DFT results

When tetragonal MnFeNi$_{6}$ intermetallic in P4/mmm (-2.4% equibiaxial strain in (110)) is calculated with PW91, the total magnetic moment per atom is 1.2 Bohr magnetons per atom. We ran r2SCAN meta-GGA on triclinic sodium platinum vanadium fluoride (Na$_{6}$PtV$_{2}$F$_{18}$) in P1 and found that its total magnetic moment per atom is 0.1 Bohr magnetons per atom. When tetragonal strontium titanium ruthenium oxide (Sr$_{2}$TiRuO$_{6}$) in P4/mmm (at 4.5 GPa) is calculated with DFT-LDA, the total magnetic moment per atom is 0.1 Bohr magnetons per atom. We ran DFT (PBEsol) on orthorhombic MnCo$_{6}$ intermetallic in Cmcm (remark: doubtful) and found that its total magnetic moment per atom is 0.9 Bohr magnetons per atom. We ran HSE06 hybrid DFT on LiFeAsO4 in Pnma (on the lattice of LiFePO4) and found that its total magnetic moment per atom is 0.6 Bohr magnetons per atom. When tetragonal Fe (iron) in I4/mmm is calculated with DFT (PBE), the total magnetic moment per atom is 0.0 Bohr magnetons per atom. In experiments on Fe (bct, I4/mmm), the saturation moment per atom is 2.2 μB (40 K, 0.8 nm film on MgO(001), Au capped, polarised neutron reflection). We ran AM05 on L12 MnNi$_{3}$ and found that its total magnetic moment per atom is 1.1 Bohr magnetons per atom. In experiments on MnNi3 (Pm-3m), the saturation moment per atom is 1.1 μB (Cu3Au type, 0 K, ordered). We ran DFT (PBEsol) on hexagonal hafnium manganese tin germanide (HfMn$_{6}$Sn$_{4}$Ge$_{2}$) in P6/mmm and found that its total magnetic moment per atom is 1.0 Bohr magnetons per atom. When orthorhombic MnCoNi$_{2}$ intermetallic in Pmmm (-1% uniaxial strain parallel to [001]) is calculated with DFT (PBEsol), the total magnetic moment per atom is 0.0 Bohr magnetons per atom. When B2 iron rhodium is calculated with optB88-vdW, the total magnetic moment per atom is 2.1 Bohr magnetons per atom. Experimentally, FeRh (Pm-3m) has a saturation moment per atom of 1.85 μB (CsCl-type, polycrystal, 52.0 at.% Rh; high-temperature ferromagnetic phase, extrapolated to 0 K, magnetization). We ran DFT (PBE) on MnNiV2O7 in C2 (remark: not the ground state) and found that its total magnetic moment per atom is 0.6 Bohr magnetons per atom. We ran DFT-LDA on CsCl-type CoSi in Pm-3m (+3.6% biaxial strain in the (111) plane, other dimensions held) and found that its total magnetic moment per atom is 0.3 Bohr magnetons per atom. When rhombohedral molybdenum tin sulfide (MoSn$_{3}$S$_{8}$) in R$\bar{3}$m (-2.4% equibiaxial strain in (11$\bar{2}$0)) is calculated with DFT (PBE), the total magnetic moment per atom is 0.2 Bohr magnetons per atom. When spinel zinc thiochromite (-0.5% uniaxial strain parallel to [001]) is calculated with PBE0, the total magnetic moment per atom is 0.9 Bohr magnetons per atom. In experiments on unstrained ZnCr2S4 (Fd-3m), the saturation moment per atom is 0.8571 μB (single crystal, in a saturating field, 1.5 K, pulsed-field magnetisation). We ran DFT (PBE) on tetragonal ZrMn$_{4}$Al$_{8}$ intermetallic in I4/mmm and found that its total magnetic moment per atom is 0.0 Bohr magnetons per atom. When cubic iron gallium oxide (Fe$_{3}$GaO) in Pm$\bar{3}$m is calculated with WC, the total magnetic moment per atom is 1.0 Bohr magnetons per atom.